Simulation summary

formula & space group & case & method & remark & result & experimental value \\
\hline
KNaAlGaTe4 & I222 & - & PBEsol & - & polycrystalline longitudinal sound velocity 2.934 km/s; speed of sound (shear waves, polycrystal) 1.674 km/s; Debye temperature from elastic constants 179.3 K & - \\
Li2AgCd & F-43m & (110) surface, 9.1 Å film & PBEsol & - & work function φ 3.83 eV & - \\
GeSi3C3Sn & Pm & point defect B_C (site 1 of 6), with 8.33% boron & r2SCAN & - & mean density of states in a window of roughly ±0.4 eV centred on E_F 0.060 states/eV per atom & - \\
Al2InGaTeSe3 & Cm & - & HSEsol & doubtful: it includes the strain energy of another functional's geometry & E_mix (ref. In3GaTeSe3 and Al3GaTeSe3, both Cm) -6.390 meV per atom & - \\
Al3As2Sb & P3m1 & neutral point defect V_Al (next to 3 As and 1 Sb), 54-atom simulation cell, with respect to the elemental phases & PET-MAD-S 1.6 (machine-learned potential) & - & E_form 3.59 eV & - \\
TaNbO5 & Pm & point defect Zr_Ta, 1/4 substitution & PBE & - & a 3.889 angstrom; cell length b 3.899 angstrom; length of lattice vector c 6.929 angstrom; average distance from the impurity site to the 6 nearest atoms 2.095 angstrom; relative change in volume per atom 1.613 % & - \\
SiC & I-4m2 & point defect B_C, biaxial ε_∥ = +1% on (001), doping level 1/27 & vdW-DF-cx & doubtful & net spin magnetic moment per cell 0.000 Bohr magnetons; largest on-site spin moment 0.000 Bohr magnetons & - \\
In2SeS & Pmn2_1 & - & PBEsol & - & lowest zone-center optical phonon frequency (negative if imaginary) 36.31 cm-1 & - \\
IrCuAl2 & - & thin (110)-oriented layer, ≈8 Å thick, Al → Pt substitution at the outermost Al sites & PBEsol & - & work function φ 5.24 eV & - \\
Hf2Zr2Se3STe4 & - & ultrathin sheet & PBE & - & calculated energy gap 0.00 eV & - \\
Fe3NiSi2 & Amm2 & (010)-oriented surface, 7.8 Å thick film & PBEsol & - & magnetization M 0.97 μB per atom & - \\
bcc In & - & (001)-oriented surface, 17.1 Å thick film & PET-OMat-S (machine-learned potential) & - & E_surf 0.39 J/m² & In (I4/mmm): mean surface energy = 0.63 J/m² (generally measured just below melting point) \\
GeBiSbTe4 & - & neutral point defect V_Te (next to 3 Bi and 3 Ge) in a sheet, 28-atom supercell & PBEsol & doubtful & electron affinity (EA) 4.38 eV & - \\
VSi2 & P3112 & neutral Si vacancy, 27-atom cell & PBE & - & mean density of states in a window of roughly ±0.4 eV centred on E_F 0.510 states/eV per atom & - \\
Sb2Te3 & R-3m & - & PBE+D3(BJ) & - & cell volume per atom 31.4 Å³ per atom & volume = 31.97 Å³/atom (302 K, diffraction) \\
GaAl2N3 & Cmc2_1 & point defect C_N (next to 2 Al and 2 Ga), 1/18 substitution & SCAN & doubtful: it includes the strain energy of another functional's geometry & energy of substitution 4.52 eV & - \\
anhydrite (CaSO4) & Cmcm & neutral point defect V_O (site 1 of 2), 48-atom simulation cell, with respect to the elemental phases & r2SCAN+rVV10 & - & E_form 3.33 eV & - \\
cubic ScB12 & - & (001)-oriented surface, 3.7 Å thick film & r2SCAN+rVV10 & - & work function φ 6.03 eV & - \\
Si & - & sheet & PBE & doubtful & work function φ 4.59 eV & - \\
clinoenstatite-type MgGeO3 & - & (001)-oriented surface, 10.2 Å thick film & HSE06@PBE & - & VBM depth below vacuum 7.69 eV & - \\
GaAlS3 & R-3 & - & PBEsol & - & a 6.073 angstrom; length of lattice vector c 16.44 angstrom & - \\
WMoN2 & Imm2 & (100) surface, 7.2 Å film & r2SCAN+rVV10 & - & calculated energy gap 0.00 eV & - \\
Bi2Sb2STe5 & P-1 & neutral S-on-Sb antisite, 30-atom cell & PBE+D3(BJ) & doubtful: the moment doesn't fit the electron count, so bands are partly filled on this k-mesh & net spin magnetic moment per cell 0.826 Bohr magnetons; largest on-site spin moment 0.162 Bohr magnetons & - \\
MgF2 & Pa-3 & - & r2SCAN & - & cell volume per atom 9.9 Å³ per atom & MgF2 (P42/mnm): volume = 10.88 Å³/atom (diffraction) \\